When ordered Sn₀.₅Si₀.₅O₂ (Cmmm) (shear strain of +2.25% between the [001] and [010] directions) is calculated with PBEsol (remark: without LO-TO splitting), the highest-frequency Γ mode without LO–TO splitting is 826 cm-1.
We ran PBE+D3(BJ) on alpha-AgF2 (Pbca) and found that its density of states within about 0.4 eV of the Fermi energy is 0.534 states/eV per atom.
We ran PBEsol on VNbO4 (P-421m) (-2.4% biaxial strain in the (110) plane) and found that its density of states within about 0.4 eV of the Fermi energy is 0.372 states/eV per atom, its spin polarization around the Fermi energy is 58.15 %, its largest atomic spin magnetic moment is 1.555 Bohr magnetons, its energy difference ΔE with respect to the unstrained lattice is 24.64 meV/atom and its mean in-plane stress σ∥ (positive = tensile) is -15.60 GPa.
When ScBi₂AlO₆ (R3) is calculated with PBE, the calculated electronic band gap is 2.98 eV.
We ran SevenNet-l3i5+D3(BJ) (machine-learned potential) on Pb3HfTi2O9 (Cm) and found that its softest optical mode frequency at q = 0 (negative if unstable) is 33.93 cm-1.
When NaCl-type SrS is calculated with HSE06, the calculated direct gap Eg,dir is 4.500 eV. As measured, it has a smallest direct gap of 4.83 eV (NaCl type, single crystal, 2 K, direct gap at X point).
We ran PBE on MgCdZn₄O₆ (Cm) (under uniaxial strain of -1.6% in the [010] direction) and found that its electron effective mass is 0.16 m_e.
When ZnLa₂P₂Te (P6̄m2) (+0.75% biaxial strain parallel to (0001)) is calculated with PBE, the calculated electronic band gap is 1.25 eV.
We ran r²SCAN+D3(BJ)-ATM on LuNbO4 (P-4m2) (remark: without LO-TO splitting) and found that its highest-frequency Γ mode without LO–TO splitting is 661 cm-1.
We ran PBEsol on Mo2Nb3N5 (R-3m) and found that its calculated electronic band gap is 0.00 eV.
When In₇NP₃As₃ (Imm2) (-0.75% biaxial strain parallel to (001)) is calculated with SevenNet-l3i5+D3(BJ) (machine-learned potential), the energy difference ΔE with respect to the unstrained lattice is 0.745 meV/atom and the mean in-plane stress σ∥ (positive = tensile) is -0.642 GPa.
We ran PBEsol on InScZnO₄ (R3m) (-0.8% biaxial strain parallel to (112̄0)) and found that its electron effective mass is 0.26 m_e.
When rutile VO2 (P42/mnm) (spins alternating (101) planes) is calculated with PBE, the ρ is 4.644 g/cc and the mean NN distance is 1.915 Å. As measured, VO2 (tetragonal, P42/mnm) has a density of 4.65 g/cm³ (theoretical density).
We ran GFN1-xTB (tight binding) on Mo4SSe7 (Pm) (-1.5% biaxial strain in the (001) plane) (remark: doubtful: it relaxed to a cell whose proportions differ from the given one's by over 8%) and found that its calculated electronic band gap is 1.11 eV.
When Ag₂CO₃ (P6₃/mmc) is calculated with PBE, the calculated direct gap Eg,dir is 0.945 eV.
We ran LDA on AuAg₂In₃ (Amm2) (under uniaxial strain of -2% in the [100] direction) and found that its maximum first-shell Au–neighbour separation r_max is 3.317 Å and its mean lateral strain ε_lat is 1.107 %.
When NaCl-type RbBr (under uniaxial strain of -2% in the [001] direction) is calculated with PET-OMAD-S (machine-learned potential), the V/N is 39.5 Å³/atom. When unstrained RbBr (Fm-3m) is measured, the volume is 40.65 Å³/atom (diffraction).
We ran r²SCAN+rVV10 on NiPS3 (C2/m) (+1.5% biaxial strain in the (001) plane, other dimensions held) and found that its largest atomic spin magnetic moment is 1.427 Bohr magnetons. As measured, unstrained NiPS3 (monoclinic layered honeycomb, C2/m) has an ordered moment of 1.05 μB (for Ni, quoted from earlier experiment).
We ran PET-OMat-S (machine-learned potential) on Ti₂CoCu (P4/mmm) and found that its E_form is -0.22 eV atom⁻¹.
We ran PET-OMat-S (machine-learned potential) on In₃Ga₂Sb₄As (Imm2) and found that its bulk modulus is 41 GPa.
We ran r²SCAN+D3(BJ) on InAs (+2.4% biaxial strain parallel to (111)) and found that its softest optical mode frequency at q = 0 (negative if unstable) is 202.5 cm-1.
When Nb2Ru4CuAl3 (Amm2) (+1.6% biaxial strain in the (010) plane) is calculated with LDA, the V/N is 14.1 Å³/atom.
When Ru3Rh (Pm-3m) (+2% biaxial strain in the (110) plane) is calculated with PBEsol+SOC, the density of states within about 0.2 eV of the Fermi energy is 1.001 states/eV per atom and the mean Fermi velocity ⟨vF⟩ is 5.893 10⁵ m/s.
We ran PBE on a 2D sheet of CaH₂O₂ (isotropic in-plane strain of +1.5%) (remark: without LO-TO splitting) and found that its highest-frequency Γ mode without LO–TO splitting is 3787 cm-1.
When MgCd2Zn3Se6 (P31m) (+2.4% uniaxial strain along [1-100], other dimensions held) is calculated with PBE+U, the electron effective mass is 0.12 m_e.
When SnSrTi₂O₆ (P4mm) is calculated with MACE-MPA-0+D3(BJ) (machine-learned potential) (remark: doubtful: it relaxed to a cell whose proportions differ from the given one's by over 8%; without LO-TO splitting), the highest-frequency Γ mode without LO–TO splitting is 835 cm-1.
We ran LDA on Hf₂Zr₂Ti₃N₇ (R3m) (+1.5% biaxial strain parallel to (0001)) and found that its calculated electronic band gap is 0.00 eV.
We ran PBE+D3(BJ) on a 2D sheet of GaTe (isotropic in-plane strain of +0.75%) and found that its softest optical mode frequency at q = 0 (negative if unstable) is 41.69 cm-1.
We ran PET-MAD-S 1.6 (machine-learned potential) on Au₄C₃ (R3̄m) (remark: doubtful: it relaxed to a cell whose proportions differ from the given one's by over 8%) and found that its V/N is 15.5 Å³/atom.
We ran SevenNet-l3i5 (machine-learned potential) on HAlO2 (Pa-3) (+0.8% uniaxial strain along [001]) and found that its V/N is 6.9 Å³/atom. As measured, unstrained HAlO2 (Pnma) has a volume of 7.38 Å³/atom (diffraction).
When ordered In₀.₈Ga₀.₂Bi (R3m) (+2.25% biaxial strain parallel to (0001)) is calculated with PBE, the relative change in the (0001) interplanar spacing is -1.610 %.
When YScO₃ (P6₃/mmc) (under uniaxial strain of +1.6% in the [11̄00] direction) is calculated with MACE-MPA-0 (machine-learned potential), the energy difference ΔE with respect to the unstrained lattice is 1.659 meV/atom and the axial stress under uniaxial loading (tensile positive) is 2.429 GPa.